DFT results

Formula & Space group & System & Functional & Cell volume per atom [Å3/atom] & experimental value \\
\hline
SO6I2 & C2/c & - & PBE+D3(BJ) & 16.6 & - \\
Co$_{3}$Ag$_{3}$Sb$_{2}$ (cobalt silver antimonide) & P4mm, #99 & - & PBEsol & 15.6 & - \\
berndtite (SnS$_{2}$) & P$\bar{3}$m1, #164 & under 1.5 GPa & PET-MAD-S 1.6+D3(BJ) (machine-learned potential) & 22.0 & - \\
AlSb & I-4m2 & - & r2SCAN & 23.2 & AlSb (F-43m): volume = 28.86 Å³/atom (diffraction) \\
PtInSn & F-43m & +2.4% uniaxial strain along [001] & PET-MAD-S 1.6 (machine-learned potential) & 22.2 & - \\
BiSbSeTe2 & Cm & - & rev-vdW-DF2 & 32.9 & - \\
Ga3AlPBi3 & Cm & - & PBE & 29.9 & - \\
MgSc$_{2}$S$_{4}$ (magnesium scandium sulfide) & Fd$\bar{3}$m, #227 & biaxially strained by +3% in the (001) plane & PET-OMat-S (machine-learned potential) & 22.3 & unstrained MgSc2S4 (Fd-3m): volume = 21.43 Å³/atom (diffraction) \\
Ge1 S1 Se1 & P3m1, #156 & - & PET-OMat-S+D3(BJ) (machine-learned potential) & 21.3 & - \\
Sc$_{3}$In$_{2}$N$_{5}$ (scandium indium nitride) & R$\bar{3}$m, #166 & under 4 GPa & PBEsol & 11.5 & - \\
hexagonal MoP & - & - & PBEsol & 14.2 & volume = 14.35 Å³/atom (diffraction) \\
fcc Pt & - & under 10 GPa & GFN1-xTB (tight binding) & 16.5 & Pt (Fm-3m) at ambient pressure: volume = 15.08 Å³/atom (diffraction) \\
Pd-In-Bi compound Pd$_{2}$In$_{2}$Bi & P3m1, #156 & - & PBE & 22.4 & - \\
RuCo$_{3}$Si$_{8}$ (ruthenium cobalt silicide) & R$\bar{3}$m, #166 & biaxially strained by +2.4% in the (0001) plane & r2SCAN & 13.4 & - \\
Fe-Pt-Ni compound FePt$_{2}$Ni$_{5}$ & P4/mmm, #123 & biaxially strained by -0.75% in the (001) plane & PET-OMat-S (machine-learned potential) & 12.1 & - \\
Pt-Ni compound PtNi$_{3}$ & Cmmm, #65 & - & PBEsol & 11.7 & - \\
In3GaN4 & P63mc & - & LDA & 14.0 & - \\
C3 Hf4 N1 & R$\bar{3}$m, #166 & - & PBE & 12.3 & - \\
NbNO & I41md & - & AM05 & 13.1 & NbNO (P21/c): volume = 10.65 Å³/atom (diffraction) \\
Ce1 O1 Te1 & P3m1, #156 & - & PBE & 25.4 & - \\
CoNi$_{4}$Si$_{10}$ (cobalt nickel silicide) & C2/m, #12 & - & PBE & 13.3 & - \\
1T-PdTe$_{2}$ & - & - & r2SCAN & 25.1 & volume = 23.90 Å³/atom (113 K, diffraction) \\
V-Ru-Fe compound V$_{2}$RuFe & P4/mmm, #123 & biaxially strained by -0.8% in the (100) plane & PBEsol & 12.3 & - \\
Pt2Ag2AlAs & P4mm & +0.5% biaxial strain in the (100) plane & PBEsol & 16.9 & - \\